{"compound": "Hf2SiN4", "space_group": "P-3m1", "method": "SevenNet-0 (machine-learned potential)", "lowest optical phonon at the zone centre (negative if imaginary) [cm⁻¹]": -26.49}
{"compound": "Cs2PdH4", "space_group": "P42/mnm", "method": "B3PW91", "computed smallest direct gap [eV]": 4.629}
{"compound": "rhombohedral AgBa2FO2", "space_group": "R-3m", "method": "hybrid DFT (HSE06)", "remark": "doubtful", "hole mass (harmonic mean over directions) [m_e]": 2.494}
{"compound": "tetragonal TiZnZr2", "space_group": "P4_2/mmc", "method": "DFT (r2SCAN)", "resistivity from phonons at 300 K (in the basal plane) [μΩ cm]": 50.38, "resistivity from phonons at 300 K (along c) [μΩ cm]": 60.55, "electron-phonon coupling constant λ": 0.572, "electrons' mean free path at 300 K [nm]": 3.721}
{"compound": "tetragonal BeS2Zn", "space_group": "P-4m2", "method": "PET-OMat-S (machine-learned potential)", "lowest optical phonon at the zone centre (negative if imaginary) [cm⁻¹]": 144.7, "mean lattice thermal conductivity at 300 K [W/(m K)]": 23.82, "lattice thermal conductivity across the c axis at 300 K [W/(m K)]": 26.92, "lattice thermal conductivity along the c axis at 300 K [W/(m K)]": 17.63, "mean lattice thermal conductivity at 300 K with a single isotope of each element [W/(m K)]": 26.03}
{"compound": "trigonal InSnTe3", "space_group": "P-31m", "method": "optPBE-vdW", "lowest optical phonon at the zone centre (negative if imaginary) [cm⁻¹]": 26.59}
{"compound": "A-type La2O3", "method": "DFT (PBEsol)", "remark": "without LO-TO splitting", "top optical phonon [cm-1]": 439, "measured": "highest zone-centre phonon = 408 cm⁻¹ (single crystal, Raman spectroscopy)"}
{"compound": "trigonal BePb2SSe2", "space_group": "P-3m1", "method": "MACE-MPA-0 (machine-learned potential)", "elastic constant C11 [GPa]": 19.52, "elastic constant C12 [GPa]": 94.76, "elastic constant C13 [GPa]": 43.44, "elastic constant C33 [GPa]": 116.8, "elastic constant C44 [GPa]": 15.73}